{"compound": "Pb4Se2SnTe3", "space_group": "#160", "method": "DFT (r2SCAN)", "remark": "doubtful", "CBM effective mass [mₑ]": 0.15}
{"compound": "BaMgBiF", "space_group": "P4/nmm", "method": "DFT (r2SCAN)", "volume [A^3/atom]": 26.8}
{"compound": "Ag4BC", "space_group": "#123", "method": "DFT (PBEsol)", "density of states within about 0.4 eV of the Fermi energy [states/eV per atom]": 0.467}
{"compound": "C6NbTa2V3", "space_group": "#164", "method": "rSCAN", "volume [A^3/atom]": 10.1}
{"compound": "BaLa2O6Sn", "space_group": "#146", "system": "under uniaxial strain of -3% in the [0001] direction", "method": "RS-DDH", "computed lowest direct bandgap [eV]": 5.821}
{"compound": "MgIn", "space_group": "P4/mmm", "method": "DFT-LDA", "volume [A^3/atom]": 21.5, "experimental value": "volume = 23.03 Å³/atom (diffraction)"}
{"compound": "Cl5Cs2Zn", "space_group": "#123", "method": "optB88-vdW", "density of states within about 0.4 eV of the Fermi energy [states/eV per atom]": 1.125, "highest Gamma-point phonon wavenumber of the calculated cell [1/cm]": 225.1}
{"compound": "Cd2Cu2MgSr", "space_group": "#164", "method": "DFT (PBEsol)", "single-crystal elastic constant C33 [GPa]": 59.54, "single-crystal elastic constant C44 [GPa]": 18.55, "νH": 0.315, "longitudinal wave velocity of the polycrystalline aggregate [km/s]": 3.664, "polycrystalline transverse sound velocity [km/s]": 1.904, "Debye temperature from elastic constants [K]": 228.7}
{"compound": "CaAgCuSi2", "space_group": "I-4m2", "system": "at 6 GPa", "method": "DFT-LDA", "volume [A^3/atom]": 15.9}
{"compound": "AuB2Ti2", "space_group": "#65", "method": "SOGGA", "density of states within about 0.2 eV of the Fermi energy [states/eV per atom]": 0.376}
{"compound": "NiRh5", "space_group": "#123", "method": "DFT (PBEsol)", "single-crystal elastic constant C33 [GPa]": 410.6, "single-crystal elastic constant C44 [GPa]": 199.8, "νH": 0.266, "longitudinal wave velocity of the polycrystalline aggregate [km/s]": 6.367, "polycrystalline transverse sound velocity [km/s]": 3.593, "Debye temperature from elastic constants [K]": 505.9}
{"compound": "OSZn2", "space_group": "#122", "method": "DFT (PBEsol)", "CBM effective mass [mₑ]": 0.15}